Computed values

Calculations on a Sn dopant on a Si site (Sn_Si) in orthorhombic BaAu2SiSe4 in I222, #23 (1 out of 4) with r2SCAN yield a ΔE_sub of 0.4 eV.
With PBEsol, we obtain for rhombohedral HfSn3S8 (hafnium tin sulfide) in R-3m, #166 a formation enthalpy of -0.7 eV atom⁻¹.
With HSE06, we obtain for a Ta dopant on a Mo site (Ta_Mo) in rhombohedral Cs3MoO3F3 in R3, #146 (1 out of 4) a calculated largest energy gap near the Fermi level of 3.528 eV, a calculated HOMO-LUMO energy gap ΔEHL of 1.591 eV, a net magnetic moment of the simulation cell (spin only) of 1 Bohr magnetons and a largest local magnetic moment (spin contribution) of 0.351 Bohr magnetons.
Calculations on tetragonal intermetallic HfZr2Ga2 in P4/mbm, #127 with r2SCAN+SOC yield a near-Fermi-level density of states (DOS, window half-width ≈ 0.4 eV) of 0.968 states/eV per atom.
Calculations on the (110) surface plane of tetragonal intermetallic V2MoAu in P4/mmm, #123 (film 4.4 angstroms in thickness) with HISS yield a work function φ of 4.4 eV.
With SCAN, we obtain for trigonal Al2GaB3N6 in P31m, #157 (remark: doubtful: it includes the strain energy of another functional's geometry) an AlBN2–GaBN2 mixing energy (P3m1 endmembers as reference) of -1.060 meV/atom.
Calculations on the (100) surface of Cs2NbCl4I2 in I4/mmm (11.6 Å film) with r2SCAN yield a work function φ of 4.3 eV.
With LDA, we obtain for the (11-20) surface plane of trigonal InAl3As4 (indium aluminum arsenide) in P3m1, #156 (film 4.1 angstroms in thickness) (remark: doubtful: it includes the strain energy of another functional's geometry) a surface energy σ of 0.7 J m-2.
With PBEsol, we obtain for the (11-20) surface plane of rhombohedral intermetallic Ag3Cu2Al2 in R3m, #160 (film 5.6 angstroms in thickness) (remark: doubtful) a near-Fermi-level density of states (DOS, window half-width ≈ 0.2 eV) of 0.324 states/eV per atom.
With PBEsol, we obtain for orthorhombic Ir6Zn5Ge (iridium zinc germanide) in Cmmm, #65 a lowest ω_opt(Γ) (< 0 if imaginary) of 57.78 1/cm.
Calculations on the (11-20) surface plane of rhombohedral intermetallic FeCoPtNi in R3m, #160 (film 6.5 angstroms in thickness) with PBEsol yield a mean NN distance of 2.395 Å, a film thickness t from the outermost nuclear positions of 5.369 Å and a minimum interatomic distance of 2.275 Å.
Calculations on a neutral O interstitial (O_i) in monoclinic intermetallic TiMo6Al in C2/m, #12 (calculated in a cell of 24 atoms) with r2SCAN yield a maximum change in position of a host atom of 0.382 Å.
Calculations on a neutral vacancy on the Ga sublattice (V_Ga) (site 2 of 4) in trigonal Ga4Al2P5As in P3m1, #156 (calculated in a cell of 36 atoms) with DD-RSH-CAM (remark: doubtful: the moment doesn't fit the electron count, so bands are partly filled on this k-mesh) yield a calculated largest energy gap near the Fermi level of 0.857 eV, a calculated HOMO-LUMO energy gap ΔEHL of 0.000 eV, a net magnetic moment of the simulation cell (spin only) of 1.5 Bohr magnetons and a largest local magnetic moment (spin contribution) of 0.301 Bohr magnetons.
Calculations on a Sb dopant on a Ti site (Sb_Ti) in tetragonal Ti2GeO6 in P42/mnm, #136 (1 out of 8) with HSE06 (remark: doubtful: it includes the strain energy of another functional's geometry) yield a ΔE_sub of 6.2 eV.
Calculations on the (11-20) surface plane of trigonal SrVZnF6 (strontium vanadium zinc fluoride) in P312, #149 (film 10.8 angstroms in thickness) with r2SCAN yield a net magnetic moment μ of 0.3 μ_B/atom.
With r2SCAN, we obtain for a Ti dopant on a vanadium site (Ti_V) in rhombohedral intermetallic Ta2V3Co in R-3m, #166 (1 out of 12) a near-Fermi-level density of states (DOS, window half-width ≈ 0.4 eV) of 0.998 states/eV per atom.
With r2SCAN+SOC, we obtain for tetragonal intermetallic Ir3Ga2Al in P4/mmm, #123 a near-Fermi-level density of states (DOS, window half-width ≈ 0.2 eV) of 0.316 states/eV per atom.
With AM05, we obtain for the (010) surface plane of orthorhombic intermetallic HfNb11 in Cmmm, #65 (film 13.9 angstroms in thickness) a calculated band-gap energy of 0.0 eV.
With PBEsol, we obtain for a (10-10)-oriented film of intermetallic TiCr2 (t ≈ 8 Å, outermost Cr atoms replaced with Mo) a near-Fermi-level density of states (DOS, window half-width ≈ 0.2 eV) of 1.024 states/eV per atom.
Calculations on a 2D slab of hexagonal MoTe2 (molybdenum telluride) in P63mc, #186 (layer count 3) with rVV10 yield a calculated Eg^dir of 0.955 eV. In the lab, bulk MoTe2 (P63/mmc) shows a smallest direct gap of 1.06 eV (spectroscopic ellipsometry).
With PBEsol, we obtain for a Pb dopant on a Si site (Pb_Si) in trigonal Fe2Si (iron silicide) in P-3m1, #164 (1 out of 12) a ΔE_sub of 4.6 eV.
Calculations on Ba6O5F in C2/m with SevenNet-0 (machine-learned potential) (remark: without LO-TO splitting) yield a highest phonon wavenumber at q = 0 (without LO–TO splitting) of 291 1/cm.
Calculations on the (100) surface of Pt8Al in I4/mmm (8.3 Å film) with MEAM (force field) yield a surface energy σ of 2.3 J m-2.
With HSE06, we obtain for the (100) surface plane of monoclinic intermetallic MgLa2Y in C2/m, #12 (film 5.2 angstroms in thickness) a near-Fermi-level density of states (DOS, window half-width ≈ 0.2 eV) of 1.112 states/eV per atom.